Calculations on indium(I) iodide [Cmcm] with DFT-PBEsol yield an optical dielectric constant of 11.2. In the lab, it shows an electronic permittivity of 7.7.
With DFT-r2SCAN, we obtain for pyrite iron disulphide [Pa$\bar{3}$] (structure relaxed with r2SCAN+D4) an optical dielectric constant of 15.1. Experiment gives FeS2 (Pa-3) an electronic permittivity of 21.32 (infrared reflectivity oscillator fit).
Calculations on KTP-type thallium titanyl phosphate with HSE06+D3 (remark: D3 may have made this false) yield an optical dielectric constant of 3.88.
With r2SCAN with independent particles and r2SCAN's gap, we obtain for niningerite (magnesium sulphide) (at the r2SCAN geometry) an optical dielectric constant of 5.15. When MgS (Fm-3m) is measured, the electronic permittivity is 5.11 (rock-salt).
With revPBE, we obtain for triclinic silver dimolybdate (remark: it relaxed far from the starting structure) an optical dielectric constant of 2.59.
With r2SCAN+rVV10 with independent particles and r2SCAN+rVV10's gap, we obtain for orthorhombic copper germanate (geometry: r2SCAN-rVV10) an optical dielectric constant of 4.26. In the lab, it shows an electronic permittivity of 3.5 (along x).
Calculations on 7M weberite calcium pyrotantalate with DFT-r2SCAN yield an optical dielectric constant of 4.30.
With revPBE+D3, we obtain for Ba2GdNbO6 [I4/m] an optical dielectric constant of 4.95.
With PBE0, we obtain for LiAlPO$_5$H [P$\bar{1}$] an optical dielectric constant of 2.59.
Calculations on ceria (CeO2) [Fm-3m] with PBE+D3 yield an optical dielectric constant of 7.78. As measured, it has an electronic permittivity of 5.31 (single crystal, transmissivity and reflectivity).
Calculations on beta-lithium gallium oxide with BLYP yield an optical dielectric constant of 3.28. As measured, it has an electronic permittivity of 3.027 (along a, ellipsometry).
With PBE+D3, we obtain for ZnTm$_2$BaO$_5$ [Pnma] an optical dielectric constant of 4.51.
Calculations on gallium(III) phosphide with DFT (LDA) yield an optical dielectric constant of 10.6. When it is measured, the electronic permittivity is 9.11 (300 K).
With BLYP, we obtain for BaNd2Ti3O10 [P21/m] an optical dielectric constant of 5.24.
With BLYP, we obtain for double perovskite Ba2MgWO6 [Fm-3m] an optical dielectric constant of 4.38.
With DFT-r2SCAN, we obtain for potassium trimolybdate [C2/c] (structure relaxed with r2SCAN+D4) an optical dielectric constant of 3.20.